{"formula": "Mo3Ag", "sg": "P4/mmm", "xc": "PET-OMAD-S (machine-learned potential)", "formation energy from the elements [eV per atom]": 0.40}
{"formula": "GaAl2PN2", "sg": "Cm", "xc": "PET-OMAD-S (machine-learned potential)", "Hill shear modulus [GPa]": 78.55, "polycrystalline Young's modulus (Hill) [GPa]": 197.6, "Hill-averaged Poisson ratio": 0.258, "empirically estimated Vickers hardness [GPa]": 11.86, "longitudinal sound speed in the polycrystalline material [km s⁻¹]": 7.978, "shear sound speed (polycrystalline) [km s⁻¹]": 4.559}
{"formula": "Pd3Mo", "sg": "#139", "xc": "PET-MAD-S 1.6 (machine-learned potential)", "single-crystal elastic constant C44 [GPa]": 105.3, "Hill-averaged Poisson ratio": 0.319, "longitudinal sound speed in the polycrystalline material [km s⁻¹]": 5.006, "shear sound speed (polycrystalline) [km s⁻¹]": 2.580, "θD^el [K]": 350.0}
{"formula": "rosiaite-type lead metaantimonate", "case": "+2% (0001) biaxial strain", "xc": "GLLB-SC", "electron band mass [m_0]": 0.47}
{"formula": "Ga3P2As", "sg": "#156", "xc": "DFT-r2SCAN", "average volume per atom [Å³ per atom]": 21.3}
{"formula": "Cd2BaSb2", "sg": "#164", "xc": "PET-OMAD-S (machine-learned potential)", "Hill shear modulus [GPa]": 12.95, "polycrystalline Young's modulus (Hill) [GPa]": 35.04, "single-crystal elastic constant C11 [GPa]": 72.18, "single-crystal elastic constant C12 [GPa]": 26.30, "single-crystal elastic constant C13 [GPa]": 27.00, "single-crystal elastic constant C33 [GPa]": 55.67}
{"formula": "pyrite-type rhodium diselenide", "xc": "DFT-PBE", "average volume per atom [Å³ per atom]": 18.8, "measured": "volume 17.84 Å³/atom (diffraction)"}
{"formula": "AlBP2", "sg": "#160", "case": "biaxially strained by -1.5% in the (11-20) plane, cell otherwise fixed", "xc": "PBE0@PBE", "computed minimum vertical band gap [eV]": 3.005}